First-principles data

Formula	Symmetry	expt.	Theory	Bulk modulus K [GPa]
Tb3Al	Pm-3m	-	r²SCAN	51
AlH3	Pnnm	AlH3 (R-3c): bulk modulus 40 GPa	r²SCAN	47
Sr6GaN2	C2/m	-	r²SCAN+rVV10	31
Ba6CuAu	P-31c	-	r²SCAN	12
CaPdAgSn	F-43m	-	r²SCAN	78
CoCr2Se4	C2/m	-	r²SCAN	67
LaTeS	P4/nmm	-	r²SCAN+rVV10	68
SrIrO4	C2/c	-	r²SCAN	74
RbAuSe2	P4/mbm	-	r²SCAN+rVV10	27
ScZrGe2	Amm2	-	r²SCAN	113
Rh(SO4)F	P-1	-	r²SCAN	68
BiAsTe3	P2_1/m	-	r²SCAN+rVV10	30
YNb2Ga4	I4/mmm	-	r²SCAN	126
claudetite I (As2O3)	-	bulk modulus 15.4 GPa (fitted together with its high-pressure forms, by compression)	r²SCAN+rVV10	22
YNi4Rh	Cmmm	-	r²SCAN	166
MoPt2Zn	P4/mmm	-	r²SCAN	229